Calculated properties

* antimonselite (Sb₂Se₃), neutral vacancy on the Se sublattice (2-fold site), 40-site supercell, μ_Sb at the Sb-rich limit: PET-OMat-S+D3(BJ) (machine-learned potential) E_f 1.2 eV
* SnPtS₄, two-dimensional crystal: RPBE electron affinity (EA) 4.7 eV
* monoclinic KSbSe₂ [P2/c]: B3LYP calculated maximum gap around the Fermi energy 2.303 eV, calculated E_gap (HOMO-LUMO) 2.303 eV
* PtNiAl₃, (11-20) surface slab, thickness of about 8 Å, with substitution of the outermost Al by Co: PBE average distance from each atom to its closest neighbor 2.399 angstrom, thickness t measured between outermost atomic centres 6.012 angstrom, substituent–host NN distance in the slab 2.353 angstrom
* (110)-oriented cubic PtCdPb surface [F-43m], 9.2 Å thick: PBEsol E_vac − E_F 4.3 eV
* GeTe, (100) surface slab, approximately 12 Å thick: LDA valence band maximum below the vacuum level 4.5 eV
* WGeSi [I4mm], Hf substituting for W, 1 in 9: r2SCAN (remark: doubtful: it includes the strain energy of another functional's geometry) ΔE_sub -0.4 eV
* zinc blende AlP, substitutional N on the P site, 1 out of 16: PBE ΔE_sub -0.2 eV
* Hg2Zn2S3Se [P3m1], (11-20) surface, 6.1 Å film: PBE surface energy per unit area 0.2 J/m²
* L10 AuCu [P4/mmm]: PBEsol formation energy from the elements -0.1 eV atom⁻¹ [measured: formation enthalpy -18 kJ/mol (at 320 K, by liquid tin solution calorimetry)]
* trigonal Ge₂SSe₃ [P3m1], substitutional P on the Se site (site 1 of 3), 1 out of 12: PBE+D3 (remark: doubtful) electronic DOS in a window of about ±0.4 eV centered on the Fermi energy 0.312 states/eV per atom
* monoclinic HfTaTiVSi₈ [Cm]: RPBE (remark: doubtful: it includes the strain energy of another functional's geometry) formation energy from the elements -0.3 eV atom⁻¹
* tetragonal SrBiS₂F [P4/nmm], two-dimensional crystal, 1-layer-thick film: LDA calculated band-gap energy 0.7 eV [measured: bulk SrBiS2F (tetragonal layered, P4/nmm): band gap 1.07 eV (powder, optical absorption)]
* rhombohedral ZrSiC₂ [R3m], substitutional N on the C site (next to 1 Si), 1 in every 14, with +3.6% equibiaxial strain parallel to (0001) in the ordered crystal's frame: PBEsol (remark: doubtful: the moment doesn't fit the electron count, so bands are partly filled on this k-mesh) calculated maximum gap around the Fermi energy 1.187 eV, calculated E_gap (HOMO-LUMO) 0.000 eV
* tetragonal Li₃PS₂Se₂ [P-42₁m]: PBE mean atomic volume 22 Å³ per atom
* hexagonal Cd₄Ca₄As₃PCl₄ [P-6m2]: PET-OMat-S+D3(BJ) (machine-learned potential) mean atomic volume 28 Å³ per atom
* trigonal ThIrGa [P31m], substitutional Ag on the Ir site (next to 3 Ga and 6 Th), 1 out of 9: r2SCAN ΔE_sub 1.8 eV
* W2MoGe2Si4 [Fmm2], neutral Ge vacancy, 27-atom cell: r2SCAN+SOC electronic DOS in a window of about ±0.4 eV centered on the Fermi energy 0.354 states/eV per atom
* (010)-oriented α-ZrSi surface [Pnma], 5.7 Å thick: PBEsol electronic DOS in a window of about ±0.2 eV centered on the Fermi energy 0.425 states/eV per atom
* Ni [Fm-3m], (111) surface, 8.1 Å film: PBE calculated band-gap energy 0.0 eV [measured: bulk Ni (Fm-3m): band gap 0 eV (a metal, no gap)]
* monoclinic CdMg₃F₈ [C2/m], substitutional O on the F site (site 3 of 3), 12.5% O-doped: LDA calculated maximum gap around the Fermi energy 3.620 eV, calculated E_gap (HOMO-LUMO) 0.420 eV
* monoclinic TaW₂Si₆ [C2/m], neutral vacancy on the Si sublattice (next to 5 Si and 5 W), 27-atom host supercell, chemical potentials taken from the elemental phases: rev-vdW-DF2 (remark: doubtful: it includes the strain energy of another functional's geometry) E_f 2.6 eV
* tetragonal Ga₃Al₂As₃Sb₂ [I-4m2]: PBE C33 87.55 GPa, C44 42.78 GPa, Poisson's ratio from the Hill-averaged bulk and shear moduli 0.241, empirical Vickers hardness estimate 5.217 GPa, v_L (polycrystal) 4.672 km s⁻¹, polycrystalline transverse sound velocity 2.729 km s⁻¹
* tetragonal InAl₃As₄ [I4/mmm]: MACE-MPA-0 (machine-learned potential) mean atomic volume 20 Å³ per atom